Computed values

Within DFT (r2SCAN), CsTe2O6 [R-3m] is found to have a volume of 15.7 Å³/atom. As measured, it has a volume of 15.55 Å³/atom (298 K, diffraction).
Pt3Ge2Te [Pnma, No. 62] was studied in r2SCAN+rVV10, where its volume equals 18.8 Å³/atom.
Within r2SCAN+rVV10, Hg2TaNbS4 [Pm, No. 6] is found to have a volume of 21.5 Å³/atom.
Within DFT (r2SCAN), NaBa3Pd3Si20 [Pm-3n, No. 223] is found to have a volume of 20.4 Å³/atom.
hafnium triselenide [P2_1/m, No. 11] was studied in HSE06+D3, where its volume equals 22.3 Å³/atom.
Within r2SCAN+rVV10, Cs4Zn2SnGeTe8 [Cc, No. 9] is found to have a volume of 40.0 Å³/atom.
CoBe6B2 [P-62m] was studied in DFT (r2SCAN), where its volume equals 7.7 Å³/atom.
Sc2Te3 [C2/m] was studied in optB86b-vdW, where its volume equals 29.1 Å³/atom. In the lab, Sc2Te3 (Fddd) shows a volume of 29.41 Å³/atom (298 K, diffraction).